DFT (PBEsol) predicts that Ca4Zr3O10 in I4/mmm (at 2 GPa) has a directional harmonic mean hole mass ⟨1/mh*⟩⁻¹ of 1.365 m_0.

DFT (PBEsol) gives Ru2Cu4Al5In3 in C2 a ΔHf of -0.15 eV per atom.

hybrid DFT (HSE06) predicts that Al4SiC4 in P63mc (-2% biaxial strain in the (0001) plane) has a lattice strain perpendicular to the (0001) planes of 0.547 %.

DFT (r2SCAN) predicts that monoclinic ordered Zr2FePtSb0.5As1.5 in C2, #5 (biaxially strained by -1.5% in the (100) plane) has a cell volume per atom of 18.3 Å3/atom.

hybrid DFT (HSE06) predicts that monoclinic Ba2WAgO6 in C2/m, #12 has a DOS near EF (about ±0.2 eV) of 0.187 states/eV per atom.

DFT (r2SCAN) predicts that KFeO6Br in P312 (at 5 GPa) has a total magnetic moment per atom of 0.22 μB per atom.

WC gives tetragonal TiAg5 in P4/mmm, #123 (remark: doubtful: it includes the strain energy of another functional's geometry) a ΔHf of 0.02 eV per atom.

GW (G0W0 from HSE06) predicts that tetragonal calcium titanium oxide perovskite (uniaxial strain ε = +0.75% along [110]) has a computed bandgap energy of 4.34 eV. In the lab, unstrained CaTiO3 (orthorhombic perovskite, Pnma) shows a band gap of 3.5 eV.

MACE-MPA-0 (machine-learned potential) predicts that NiAu2Sn4 in C2/m has a ΔHf of -0.18 eV per atom.

DFT (PBEsol) gives CrB-type vanadium monoboride (uniaxial strain ε = -0.75% along [100]) a cell volume per atom of 8.9 Å3/atom. As measured, unstrained VB (Cmcm) has a volume of 9.43 Å³/atom (diffraction).

GW (G0W0 from PBEsol) predicts that rhombohedral Sn2O3H2 in R-3, #148 has a computed minimum direct band gap of 4.008 eV and a 50th-percentile optical transition energy of 10.39 eV.

DFT (LDA) gives CBrN in Pmmn (remark: doubtful: it includes the strain energy of another functional's geometry) a ΔHf of 0.43 eV per atom. In the lab, it shows a formation enthalpy of 32.5 kcal/mol (298 K, alkaline hydrolysis calorimetry).